At the GW (G₀W₀@PBE) level, rock salt zinc monoxide shows a theoretical band gap of 2.36 eV. As measured, ZnO (P63mc) has a band gap of 3.4 eV. At the DFT-PBEsol level, fluorite-type strontium dichloride (at 1.5 gigapascals) shows a bulk modulus of 45 GPa. When SrCl2 (fluorite, Fm-3m) at ambient pressure is measured, the bulk modulus is 36.81 GPa (298 K, adiabatic, from single-crystal constants, Brillouin scattering elastic constants). At the DFT-PBEsol level, TiHfCP in P4/mmm (remark: without LO-TO splitting) shows a highest zone-center phonon frequency of 533 cm⁻¹. At the DFT-r2SCAN level, AuGa2 in Fm-3m (+1.5% uniaxial strain along [001]) shows a volume of 19.0 Å³ per atom. In the lab, unstrained AuGa2 (Fm-3m) shows a volume of 18.57 Å³/atom (diffraction). According to DFT-PBE, AuCu3-type ScPd₃ has a density of states within about 0.2 eV of the Fermi level of 0.621 states/eV per atom and a mean Fermi velocity of 3.771 10⁵ m/s. According to DFT (LDA), trigonal InAl₂P₂N in P3m1 has a volume of 18.1 Å³ per atom. At the MACE-MPA-0 (machine-learned potential) level, tetragonal WTaGe₂Si₂ in P4mm shows a shear modulus (Hill average) of 122.4 GPa, a Young's modulus (Hill average) of 297.9 GPa, an elastic constant C11 of 298.2 GPa, an elastic constant C12 of 129.2 GPa, an elastic constant C13 of 87.18 GPa and an elastic constant C33 of 377.3 GPa. At the SCAN level, hexagonal HgInO₂ in P6₃/mmc shows a density of states within about 0.2 eV of the Fermi level of 0.360 states/eV per atom. According to HSEsol, tetragonal In₂PN in P4̄m2 has a theoretical band gap of 0.00 eV. According to DFT-PBEsol, rhombohedral CdZnS₂ in R3m has a bulk modulus of 68 GPa. According to DFT-PBEsol, fcc palladium (at 8 gigapascals) has an elastic constant C44 of 90.74 GPa, a Poisson's ratio (Hill average) of 0.383, a longitudinal speed of sound in a polycrystal of 5.117 km/s, a transverse speed of sound in a polycrystal of 2.229 km/s and an elastic Debye temperature of 310.7 K. Experiment gives Pd (Fm-3m) at ambient pressure a Poisson's ratio of 0.393 (polycrystal, 291 K, cast) and a Debye temperature of 275 K. Experiment gives Pd (cubic, Fm-3m) at ambient pressure a C44 of 72 GPa (single crystal, 298 K, adiabatic). Experiment gives Pd (fcc, Fm-3m) at ambient pressure a longitudinal speed of sound of 4540 m/s (293 K) and a transverse speed of sound of 1900 m/s, or 1.9 km/s. According to DFT-PBE, fluorite-type lutetium dihydride in Fm3̄m has a volume of 10.5 Å³ per atom. Experimentally, it has a volume of 10.62 Å³/atom (diffraction). At the WC level, tetragonal lanthanum carbide shows a density of states within about 0.2 eV of the Fermi level of 0.331 states/eV per atom and a mean Fermi velocity of 7.516 10⁵ m/s. At the DFT-PBEsol level, rhombohedral MgZnO₂ in R3̄m shows an elastic Debye temperature of 631.1 K. At the DFT-PBEsol level, ZB indium monophosphide shows a mean electron effective mass of 0.04 electron masses. Experimentally, it has an electron mass of 0.077 m_e (zincblende, 300 K). According to DFT-PBEsol, pyrite-type ruthenium(IV) sulfide in Pa3̄ has a volume of 14.5 Å³ per atom. Experimentally, RuS2 (Pa-3) has a volume of 14.72 Å³/atom (diffraction). According to DFT-PBE, rock-salt NaCl in Fm-3m has a shear modulus (Hill average) of 14.71 GPa, a Young's modulus (Hill average) of 36.81 GPa, an elastic constant C11 of 50.32 GPa, an elastic constant C12 of 11.89 GPa, an elastic constant C44 of 12.28 GPa and a Poisson's ratio (Hill average) of 0.252. In the lab, it shows a shear modulus of 14.8 GPa (isotropic-solid value), a Young's modulus of 40 GPa (polycrystal, hot forged), a C11 of 48.6 GPa (single crystal, 298 K), a C12 of 12.7 GPa (NaCl type, single crystal), a C44 of 12.65 GPa (NaCl type, single crystal) and a Poisson's ratio of 0.252 (rock salt, 297 K, Hill average from single-crystal constants, resonance). According to AM05, tetragonal HfSnC₂ in P4̄m2 has a hole mass (harmonic mean over directions) of 0.559 m_e. According to DFT-PBEsol, cubic ScRu in Pm3̄m (lattice fixed to that of TiRu) has a mean distance to the nearest neighbour of 2.638 Å and a mean distance from the Sc site to its 8 nearest neighbours of 2.638 Å. At the DFT-PBEsol level, tetragonal AlPS₄ (aluminium thiophosphate) in I4̄ shows a bulk modulus of 24 GPa. At the DFT-PBE level, zinc blende ZnSe shows a volume of 23.5 Å³ per atom. In experiments on it, the volume is 22.55 Å³/atom (diffraction). According to TPSS, trigonal MgBe₂N₂ in P3̄m1 (-1% [0001] uniaxial strain) has a theoretical smallest direct gap of 5.138 eV. At the revTPSS level, MoPt in Pmma (remark: doubtful: it includes the strain energy of another functional's geometry) shows a formation energy of -0.35 eV per atom. According to DFT-r2SCAN, CsCl-type ruthenium monosilicide has an electron-phonon coupling constant λ of 0.157 and an electrons' mean free path at 300 K of 41.81 nm. According to GLLB-SC, wurtzite CdSe in P63mc (at 1 GPa) has a theoretical band gap of 1.57 eV. Experimentally, CdSe (α, P63mc) at ambient pressure has a band gap of 1.74 eV (298 K). At the DFT-PBEsol level, WC-type niobium(III) nitride in P6̄m2 shows an elastic constant C33 of 811.2 GPa, an elastic constant C44 of 234.6 GPa, a Poisson's ratio (Hill average) of 0.225, a longitudinal speed of sound in a polycrystal of 8.784 km/s, a transverse speed of sound in a polycrystal of 5.236 km/s and an elastic Debye temperature of 784.5 K. Experiment gives NbN (hexagonal epsilon-NbN, P63/mmc) a Poisson's ratio of 0.272 (ceramic, 300 K, ultrasonic interferometry), a longitudinal speed of sound of 8.77 km/s (ceramic, 300 K, ultrasonic interferometry), a transverse speed of sound of 4.91 km/s (ceramic, 300 K, ultrasonic interferometry) and a Debye temperature of 738 K (ceramic, 300 K, from elastic constants, ultrasonic interferometry). According to DFT-PBEsol, chalcopyrite lithium gallium ditelluride (at 1 gigapascals) has a volume of 28.4 Å³ per atom. According to DFT-PBE, NbMo2 in I4/mmm has a bulk modulus of 229 GPa. According to DFT-PBEsol, tetragonal LaAuSb₂ in P4/nmm has a shear modulus (Hill average) of 34.27 GPa, a Young's modulus (Hill average) of 89.23 GPa, an elastic constant C11 of 125.6 GPa, an elastic constant C12 of 54.44 GPa, an elastic constant C13 of 58.22 GPa and an elastic constant C33 of 90.29 GPa. At the PET-OMAD-S (machine-learned potential) level, L12 Pd₃Lu shows a bulk modulus of 153 GPa. At the DFT-PBEsol level, α-titanium (at 1.5 gigapascals) shows a resistivity times mean free path, ρλ (in the basal plane) of 12.24 10⁻¹⁶ Ω m² and a resistivity times mean free path, ρλ (along c) of 9.664 10⁻¹⁶ Ω m². At the DFT-PBEsol level, tetragonal Ti₃Ru₂Al in P4/mmm shows a density of 7.047 g/cm³, a mean distance to the nearest neighbour of 2.640 Å, a lattice constant a of 3.073 Å, a lattice constant c of 9.301 Å and a mean distance from the Ti site to its 12 nearest neighbours of 2.793 Å.